Computed values

Compound & Space group & Case & Method & Remark & Calculated band gap [eV] & lab value \\
\hline
Cu$_2$AgNi & I-4m2, #119 & -1.2% axial strain in the [110] direction & PBEsol & - & 0.00 & - \\
spinel Lu$_2$MgSe$_4$ & - & - & PBE0 & - & 3.06 & - \\
HfO2 & Pbcn & - & GLLB-SC & - & 7.94 & HfO2 (amorphous): band gap = 5.7 eV (electron energy loss spectroscopy) \\
Mn2NiGaN & P4/mmm & +1.8% shear strain between [001] and [100] & vdW-DF-cx & - & 0.00 & - \\
InGa3Sb4 & Pmm2 & +1.8% shear strain between [001] and [100] & SCAN & - & 0.00 & unstrained Ga0.75In0.25Sb (alloy, F-43m): band gap = 0.5 eV (polycrystal, 300 K, electrical and optical) \\
PtNa$_2$O$_3$ & Fddd, #70 & biaxial ε$_∥$ = -3%, (001) plane & HSE06@PBE & - & 3.11 & - \\
AlIn$_2$P$_2$As & Cm, #8 & +1% axial strain in the [010] direction & r2SCAN & - & 1.48 & - \\
ordered Sc$_{0.5}$In$_{0.25}$Al$_{0.25}$N & R-3m, #166 & 20% unlike-species pairs, R-3m ordering & PBEsol & - & 0.55 & - \\
10H-ZnS & - & biaxial ε$_∥$ = -0.8%, (10-10) plane & PBEsol & - & 2.12 & unstrained ZnS (phase not stated): band gap = 3.6 eV (bulk) \\
InGaN2 & P3m1 & - & HSE06@PBE & - & 1.26 & In0.5Ga0.5N (alloy, wurtzite, P63mc): band gap = 1.75 eV (film, 295 K, optical absorption) \\
AgS & C2/c, #15 & biaxial ε$_∥$ = -1.6%, (001) plane & PBEsol & - & 0.00 & - \\
monoclinic YNa$_3$Cl$_6$ & P2$_1$/c, #14 & - & PBE & - & 5.21 & - \\
ordered Ga$_{0.8}$Al$_{0.2}$As & Cm, #8 & -2% axial strain in the [010] direction & PBE & - & 0.42 & Ga0.8Al0.2As (alloy, F-43m): band gap = 1.76 eV (film, low temperature, -400 mV bias, photocurrent onset) \\
epsilon-FeSi & P213 & -1% biaxial strain in the (111) plane & GW (G0W0@PBE) & doubtful: the gap is so narrow that the bands may be crossed or inverted & 0.14 & unstrained FeSi (P213): band gap = 0.06 eV (electrical transport) \\
ordered GaAs$_{0.75}$Sb$_{0.25}$ & Amm2, #38 & - & r2SCAN & doubtful: the gap is so narrow that the bands may be crossed or inverted & 0.11 & GaAs0.75Sb0.25 (alloy, F-43m): band gap = 1.08 eV (film, 300 K, photoemission) \\
YAg3Si2 & P6/mmm & - & PBE & - & 0.00 & - \\